According to DFT-PBEsol, the (110) surface plane of SmCd [Pm-3m] (t_film = 5.5 Å) (remark: doubtful: it includes the strain energy of another functional's geometry) has a surface energy per unit area of 0.55 J m-2. According to DFT-PBE, LuAl2GaO6 [Cm] has an effective mass of electrons of 0.35 m₀. At the DFT-PBE level, the (001) surface of TiGeSi [C2/c] (10.9 Å film) shows a surface energy per unit area of 1.66 J m-2. According to DFT-PBEsol, La₂Ni₂In [P4/mbm] has a formation enthalpy of -0.43 eV per atom. At the PBE+D2 level, InGaS₃ [R3c] (remark: doubtful: it includes the strain energy of another functional's geometry) shows a formation energy referenced to the R-3c phases of In₂S₃ and Ga₂S₃ of 13.63 meV atom⁻¹. At the DFT-PBEsol level, Sb substituting for Si in SmMn2Si2 [I4/mmm] (1 in 10) shows an energy of substitution of 0.75 eV. At the DFT (LDA) level, PtNiTe₂ [R3m] (remark: without LO-TO splitting) shows a highest Γ-point phonon frequency of 240 cm-1. At the PBE+D3(BJ) level, Sb₃AsP₄ [P1] shows a formation enthalpy of 0.09 eV per atom. According to PET-OMAD-S (machine-learned potential), a Nb_{Hf} center in HfZrTiN₃ [P3m1] (1 of 4 replaced) has an energy of substitution of 1.44 eV. At the r2SCAN+rVV10 level, a neutral In vacancy (next to 4 As) in InGaPAs [P3m1] (32-atom cell) (remark: doubtful: the moment doesn't fit the electron count, so bands are partly filled on this k-mesh) shows a cell spin magnetic moment of 0.656 Bohr magnetons and a largest on-site spin moment of 0.075 Bohr magnetons. At the DFT-PBE level, Ta₃VO₈ [Cmmm] shows a N(E) within ~0.4 eV of EF of 0.389 states/eV per atom, a spin polarization P close to the Fermi level of 24.66 % and a largest on-site spin moment of 2.232 Bohr magnetons. According to DFT (r2SCAN), zinc-blende cuprous chloride [F-43m] has a V/N of 19.2 Å3/atom. As measured, it has a volume of 19.90 Å³/atom (diffraction). According to SevenNet-0 (machine-learned potential), an O_{N} center in willemite-II silicon nitride (1 of 16 replaced) has an energy of substitution of -1.25 eV. At the rev-vdW-DF2 level, a 2D sheet of MoAsBr [R3m] (1-layer) (remark: doubtful) shows an ionisation energy of 6.11 eV. At the PBE+rVV10L level, the (010) surface plane of TiPdSi₂ [Pmn2₁] (t_film = 5.7 Å) shows a work function φ of 4.61 eV. According to rSCAN, Li₃Au [Fm-3m] has a N(E) within ~0.2 eV of EF of 0.307 states/eV per atom and an average vF of 7.667 10⁵ m/s. According to DFT (r2SCAN), a 2D sheet of WTiTeSe₃ (remark: doubtful) has a work function φ of 5.25 eV. According to WC, MgSc [P4/mmm] (remark: doubtful: it includes the strain energy of another functional's geometry) has a ΔH_mix from the P63/mmc end members Sc and Mg of -27.52 meV atom⁻¹. At the PET-OMat-S (machine-learned potential) level, Ti2Ni2SnSi [Pmn21] shows a V/N of 15.0 Å3/atom. At the DFT-PBE level, Ba₂CaPbO [P4/mmm] shows a V/N of 30.8 Å3/atom. At the DFT (r2SCAN) level, the (110) surface plane of marshite (copper iodide) (t_film = 19.0 Å) shows an ionisation energy of 4.81 eV. Experiment gives CuI (F-43m) an ionisation energy of 5.2 eV. At the DFT (LDA) level, the (11-20) surface plane of CuPt-ordered InGaP₂ [R3m] (t_film = 6.1 Å) shows an electron affinity χ of 4.98 eV. According to PBE+D3, Pb2SnSiO6 [R-3] has a formation energy referenced to the R3c phases of PbSnO₃ and PbSiO₃ of -4.186 meV atom⁻¹. At the DFT (r2SCAN) level, a neutral Va_{V} center (site 1 of 2) in YInV₂O₈ [I-4] (calculated in a cell of 24 atoms) shows a mean radial displacement of the defect's first coordination shell (positive outward) of 0.209 Å and a largest host-atom relaxation distance of 0.288 Å.